Simulation summary

Task: estimate the PET-MAD-S 1.6 (machine-learned potential) result for HfOS (space group P213).
Answer: mean atomic volume 15.2 Å^3/atom

Task: estimate the HSE06@PBE result for Li2HfWO6 (space group C2) (-0.8% uniaxial strain along [001]).
Answer: theoretical band gap 5.23 eV

Q: What does rev-vdW-DF2 give for AlPN2 (space group C2/m)?
A: The ΔHf is -0.63 eV/atom.

Q: What does r2SCAN meta-GGA give for Si7Ge3Sn4 (space group Imm2) (+1% uniaxial strain along [010])?
A: The mean density of states in a window of roughly ±0.4 eV centred on EF is 0.064 states/eV per atom, the E(ε) − E(0) is 0.893 meV atom⁻¹ and the uniaxial stress (+ tensile, − compressive) is 1.179 GPa.

Task: estimate the r2SCAN meta-GGA result for RuNiGa2 (space group P4/mmm) (+4.5% shear strain between [100] and [001]) (remark: doubtful: it includes the strain energy of another functional's geometry).
Answer: E(ε) − E(0) 8.738 meV atom⁻¹

Task: estimate the GGA-PBE result for fct CoPt.
Answer: mean atomic volume 13.5 Å^3/atom
As measured, it has a volume of 13.34 Å³/atom (diffraction).

Task: estimate the PET-OMAD-S (machine-learned potential) result for Sn6SiC3 (space group R3m) (remark: doubtful: it includes the strain energy of another functional's geometry).
Answer: ΔHf 0.43 eV/atom

Q: What does GGA-PBEsol give for sigma-Ni2P2O7 (space group P21/c) (-1% biaxial strain in the (001) plane) (remark: not the ground state)?
A: The longest O–neighbour distance in the first coordination sphere is 1.560 angstrom and the strain perpendicular to the (001) plane is 1.063 %.

Q: What does GGA-PBE give for AuAgGa2 (space group Fm-3m)?
A: The mean atomic volume is 18.1 Å^3/atom.

Q: What does PBE+D3(BJ) give for NbReS3Se (space group P3m1)?
A: The mean atomic volume is 18.4 Å^3/atom.

Task: estimate the PBE0@PBE result for AgNa4Cl5 (space group Immm) (-4.5% biaxial strain in the (001) plane).
Answer: theoretical direct band gap 5.632 eV

Task: estimate the GGA-PBEsol result for BaTiTe3 (space group P63/mmc) (+2% biaxial strain in the (0001) plane, other dimensions held).
Answer: mean density of states in a window of roughly ±0.2 eV centred on EF 0.429 states/eV per atom

Task: estimate the GGA-PBEsol result for ZrSi2C2Sn (space group Imm2).
Answer: mean atomic volume 15.7 Å^3/atom

Q: What does PET-OMat-S (machine-learned potential) give for BaSrTi2O6 (space group P4/mmm) (P4/mmm order with 67% unlike pairs)?
A: The relative energy vs. Fm-3m ordering is -2.616 meV atom⁻¹.

Q: What does GGA-PBEsol give for 3C-Ag (at 3 GPa)?
A: The mean atomic volume is 16.2 Å^3/atom.
Measurements on Ag (Fm-3m) at ambient pressure find a volume of 17.06 Å³/atom (diffraction).

Q: What does GGA-PBEsol give for SiO2 (space group Fd-3m) (+0.5% biaxial strain in the (111) plane)?
A: The E(ε) − E(0) is 0.795 meV atom⁻¹ and the average of the two in-plane principal stresses (tension taken as positive) is 1.396 GPa.